First-principles data

crystal & symmetry & measured & functional & volume [Å³ per atom] \\
\hline
monoclinic Ta₂Nb₃Fe & Cm, monoclinic & - & DFT (PBEsol) & 16 \\
cubic TiAu₂Al & Fm-3m, cubic & - & r2SCAN+SOC & 16 \\
triclinic ZnGa₂S₂Te₂ & P1, triclinic & - & DFT (r2SCAN) & 26 \\
trigonal BaMgO₂ & P3₁21, trigonal & - & rigid-ion Morse (force field) & 17 \\
monoclinic Cd₄ZnHgS₄Se₂ & Cm, monoclinic & - & MACE-MPA-0 (machine-learned potential) & 27 \\
monoclinic Cr₃WB₄ & Pc, monoclinic & - & BEEF-vdW & 9 \\
orthorhombic La₃Bi₂Te & Immm, orthorhombic & - & DFT (PBEsol) & 34 \\
tetragonal K₂HgSnTe₄ & I-42m, tetragonal & - & DFT (PBEsol) & 33 \\
triclinic Cd₂Hg₂Te₃S & P1, triclinic & - & PET-OMat-S (machine-learned potential) & 34 \\
orthorhombic LaY₂IrO₇ & Cmcm, orthorhombic & - & SevenNet-0 (machine-learned potential) & 14 \\
monoclinic ZrTaC & C2/m, monoclinic & - & DFT (PBEsol) & 15 \\
PtAgBi2 & P-3m1 & - & PET-MAD-S 1.6 (machine-learned potential) & 25 \\
rhombohedral ScIn₂GaO₆ & R3, rhombohedral & - & vdW-DF & 13 \\
orthorhombic ScNi₂Pt₃ & Cmmm, orthorhombic & - & DFT (PBEsol) & 15 \\
Ta3W4Mo2 & P-3m1 & - & EAM (force field) & 16 \\
triclinic ScMg₂Cu₂ & P-1, triclinic & - & DFT (r2SCAN) & 18 \\
monoclinic K₄AuCuAs₂ & C2/m, monoclinic & - & hybrid DFT (HSE06) & 29 \\
CaBiSbO6 & P312 & - & hybrid DFT (HSE06) & 14 \\
orthorhombic Sb₃AsS₆ & Pmc2₁, orthorhombic & - & rVV10 & 25 \\
orthorhombic SrPdIn₄ & Cmcm, orthorhombic & - & SOGGA11 & 26 \\
LaB2 & P6/mmm & - & hybrid DFT (HSE06) & 14 \\
orthorhombic CaO₃ & Aea2, orthorhombic & - & DFT (PBEsol) & 12 \\
monoclinic CaMoO₄ & P2/c, monoclinic & CaMoO4 (I41/a): volume 12.99 Å³/atom (298 K, diffraction) & DFT (r2SCAN) & 13 \\
cubic NaNbRhIn & F-43m, cubic & - & hybrid DFT (HSE06) & 17 \\